First-principles data

| crystal | space group | case | theory | remark | result | measured |
|---|---|---|---|---|---|---|
| SrCuGaN | #129 | neutral vacant strontium site, 32-atom simulation cell, with respect to the elemental phases | r2SCAN+SOC | doubtful: it includes the strain energy of another functional's geometry | formation energy 4.38 eV | - |
| (100)-oriented Cu5Ge surface | #65 | 7.3 Å thick | r²SCAN | - | work function 4.62 eV | - |
| NaH2I | P21/m | Br substituting for I, 1 in 8 | SCAN+rVV10 | doubtful: it includes the strain energy of another functional's geometry | substitution energy -0.54 eV | - |
| Ga3Al4P2As5 | #160 | neutral gallium interstitial, periodic cell with 56 atoms | r²SCAN | - | largest shift of a host atom 0.198 Å | - |
| Ag2CuAl2 | R3m | (11-20) surface, 7.1 Å film | HSE06 | doubtful: it includes the strain energy of another functional's geometry | surface energy 0.99 J/m² | - |
| La2Pt3HfGe4 | #115 | aluminum dopant on a platinum site (4-fold site), 8.33% Al-doped | HSE06 | - | density of states within about 0.4 eV of the Fermi level 0.257 states/eV per atom | - |
| Ir2Si | #62 | - | r2SCAN+rVV10 | - | density of states within about 0.4 eV of the Fermi level 0.447 states/eV per atom | - |
| LaSb | - | (110) film, about 15 Å thick, with Lu for the outermost La | PBEsol+SOC | - | work function 4.09 eV | - |
| (10-10)-oriented Sc4Au3Ge surface | #166 | 5.5 Å thick | HSE06 | - | calculated band gap 0.00 eV | - |
| TiMoCN | #164 | neutral vacant titanium site (next to 6 C), 32-atom simulation cell, with respect to the elemental phases | PET-MAD-S 1.6 (machine-learned potential) | - | formation energy 4.91 eV | - |
| InGa2Al2P5 | I-4m2 | - | MACE-MPA-0 (machine-learned potential) | - | formation energy -0.46 eV per atom | - |
| Cu2HfP2 | P-3m1 | - | r²SCAN | - | lattice constant a 3.782 Å; lattice constant c 6.134 Å; density 8.033 g/cm³; mean distance to the nearest neighbour 2.371 Å; shortest distance between two atoms 2.299 Å | a = 3.799, c = 6.16 Å (powder) |